Computed values

PbSb2O6-type strontium metaantimonate [P-31m, no. 162] was studied in r2SCAN, where its calculated band gap equals 3.73 eV. When SrSb2O6 (P-31m) is measured, the band gap is 5.0 eV (powder, optical).

Within HSE06 with spin-orbit coupling, BiSbTe3 [P2/m, no. 10] is found to have a calculated band gap of 0.14 eV.

Within r2SCAN, Cu3Ni4 [I4/mmm, no. 139] is found to have a calculated band gap of 0.00 eV.

Within r2SCAN+U, Mg2Ni2Ta2O9 [P-3c1] is found to have a calculated band gap of 3.99 eV.

Within HSE06, BiAl7C32N16H32Br24 [C2] is found to have a calculated band gap of 2.87 eV.

Within GW (G₀W₀@r2SCAN), TiTl2O3 [Pnma, no. 62] (start: r²SCAN) is found to have a calculated band gap of 3.34 eV.

Within r2SCAN+rVV10, arsenious sulfide [Pnma, no. 62] (spin-unpolarized) is found to have a calculated band gap of 1.30 eV. Experimentally, As2S3 (amorphous) has an optical gap of 2.22 eV.

Within HSEsol, Hg4YbCs7Ge4Te16 [P1, no. 1] is found to have a calculated band gap of 0.00 eV.

Al8Ag7LiO16 [P1, no. 1] was studied in r2SCANh, where its calculated band gap equals 2.27 eV.

Sn15MnO32 [Fmmm, no. 69] was studied in B3LYP, where its calculated band gap equals 3.06 eV.

Within DD-r2SCANH with spin-orbit coupling, La2Si3O9 [P63/m, no. 176] is found to have a calculated band gap of 7.87 eV.

cubic GeTe [Fm-3m] was studied in HSE06, where its calculated band gap equals 0.46 eV. As measured, GeTe (distorted rock salt, R3m) has a band gap of 0.6 eV.

Mg56Si7N48Te [F222] was studied in HSE06, where its calculated band gap equals 0.60 eV.

Within HSE06, Nb2Fe3Mn3Li4O16 [P1, no. 1] is found to have a calculated band gap of 2.59 eV.

Within HSE06, Co2SiO4 [Imma] is found to have a calculated band gap of 3.91 eV.

Within HSE06, Fe2(CH4N2S)2(NO)4(S2O3) [P-1] is found to have a calculated band gap of 3.33 eV.

Within HSE06, gallium sesquitelluride [R-3c, no. 167] is found to have a calculated band gap of 0.00 eV. In the lab, Ga2Te3 (F-43m) shows a band gap of 1.3 eV.

Within r2SCAN, MgAg2SiTe4 [I-42m, no. 121] is found to have a calculated band gap of 0.97 eV.

MgNa4Ge2Se6 [C2, no. 5] was studied in HSE06, where its calculated band gap equals 2.84 eV. As measured, MgNa4Ge2Se6 (C2) has a band gap of 2.53 eV (UV-vis-NIR diffuse reflectance).

Within HSE06, Li2HgSiO4 [I-42m] is found to have a calculated band gap of 2.73 eV.

Within r2SCAN, Rb3Sn4 [I-43m] is found to have a calculated band gap of 0.00 eV.

Within HSE06, Li8As2Se [Immm, no. 71] is found to have a calculated band gap of 1.84 eV.

tetragonal zircon bismuth vanadium tetraoxide was studied in HSE06, where its calculated band gap equals 3.67 eV.

Within r2SCANh, Sn4GaCd8VGe2P16 [I-4, no. 82] (spin-unpolarized) is found to have a calculated band gap of 1.15 eV.